compound; space group; method; cell volume per atom [Å³/atom]; measured
PrIrIn2; Cmcm; r2SCAN meta-GGA; 23.0; -
BaBS3; P21/c; r2SCAN+rVV10; 26.8; -
VW₃; Immm; r2SCAN meta-GGA; 15.2; -
Sc3VO; P4/mmm; r2SCAN meta-GGA; 17.6; -
Sr₃Pd₂Au₃; P6̄2m; r2SCAN meta-GGA; 24.5; -
Dy2RhGa3; Cm; r2SCAN meta-GGA; 19.5; -
La₃RhO₆; R3̄; HSE06 hybrid DFT; 15.4; -
huntite-type ErFe₃(BO₃)₄; R32; r2SCAN+U; 9.9; volume = 10.03 Å³/atom (296 K, diffraction)